First-principles data

## Ti9InGa2N3 in P-3m1
SevenNet-0 (machine-learned potential) results
volume: 14 Å³ per atom

## cadmium lead phosphide (CdPbP2) in I-42d, No. 122
r²SCAN results
volume: 27 Å³ per atom

## palladium nickel telluride (Pd2NiTe6) in P-31m, No. 162
GGA-PBEsol results
volume: 23 Å³ per atom

## LaInOSe2 in P4/nmm
GGA-PBEsol results
volume: 22 Å³ per atom

## SrPtTeO6 in P312
GGA-PBEsol results
volume: 14 Å³ per atom

## Mg-Zr-Rh compound MgZrRh in P4/nmm, No. 129
r²SCAN+D3(BJ)-ATM results
volume: 18 Å³ per atom

## Au-Ag-Zn compound Au2AgZn in P4/mmm, No. 123
PET-OMat-S (machine-learned potential) results
volume: 17 Å³ per atom

## niobium gold carbide (Nb2AuC) in R3m, No. 160
GGA-PBEsol results
volume: 15 Å³ per atom

## Ta-Ti-Fe compound TaTi5Fe2 in P-4m2, No. 115
r²SCAN+rVV10 results
volume: 15 Å³ per atom

## Sc4CoPd2Zn in R-3m
r²SCAN results
volume: 17 Å³ per atom

## Hf3Rh2PdAl3 in P-62m
PET-OMat-S (machine-learned potential) results
volume: 17 Å³ per atom

## AgRa2ReS5O in I4mm, No. 107
GGA-PBEsol results
volume: 22 Å³ per atom

## BaIn2Te4 in P4/nbm
r²SCAN+D3(BJ)-ATM results
volume: 38 Å³ per atom

## EuAl2Ge2 in P-3m1
GGA-PBEsol results
volume: 21 Å³ per atom
lab value: volume 22.51 Å³/atom (293 K, diffraction)

## perovskite BiInO3 in Pna21, No. 33
HSE results
volume: 14 Å³ per atom
lab value: volume 13.99 Å³/atom (diffraction)

## SrSO2 in Aea2
MS1 results
volume: 17 Å³ per atom

## Ba-Au-In compound BaAuIn3 in Fmm2, No. 42
PET-OMAD-S (machine-learned potential) results
volume: 27 Å³ per atom

## ordered In0.4Al0.6Sb in I-4m2, No. 119
HSE results
volume: 31 Å³ per atom

## indium oxide (In2O3) in R-3, No. 148
PET-OMAD-S (machine-learned potential) results
volume: 14 Å³ per atom
lab value: In2O3 (R-3c): volume 12.61 Å³/atom (diffraction)

## Ta-V-Pt-Ni compound Ta3VPt8Ni4 in I222, No. 23
MACE-MPA-0 (machine-learned potential) results
volume: 15 Å³ per atom

## ordered BaZnSi0.5Sn0.5 in P-6m2, No. 187
GGA-PBEsol results
volume: 28 Å³ per atom

## Bi4S3O3 in Cc
GGA-PBEsol results
volume: 23 Å³ per atom

## barium holmium palladium oxide (BaHo2PdO5) in P4/mbm, No. 127
r²SCAN results
volume: 14 Å³ per atom
lab value: volume 13.84 Å³/atom (diffraction)

## Zr-Ru-Sn compound Zr3Ru2Sn3 in P-62m, No. 189
r²SCAN results
volume: 20 Å³ per atom

## Mg3NiIn3Ge2 in P-62m
GGA-PBEsol results
volume: 20 Å³ per atom

## Hf-Cr-Ru-Al compound HfCrRuAl in F-43m, No. 216
GGA-PBEsol results
volume: 15 Å³ per atom

## Y-Pd-Zn-Ga compound YPd2ZnGa2 in P-3m1, No. 164
PET-MAD-S 1.6 (machine-learned potential) results
volume: 17 Å³ per atom

## KHoS2 in R-3m
PET-OMat-S (machine-learned potential) results
remark: not the ground state
volume: 26 Å³ per atom
lab value: volume 25.39 Å³/atom (303 K, diffraction)

## KNaZnCdBiSb in Cm
GGA-PBEsol results
volume: 29 Å³ per atom

## GeGaBiSe in P3m1
rev-vdW-DF2 results
volume: 28 Å³ per atom

## Rb2CoF4 in I4/mmm
GGA-PBEsol results
volume: 16 Å³ per atom

## GaAl3P3Bi in R3m, No. 160
vdW-DF2 results
volume: 25 Å³ per atom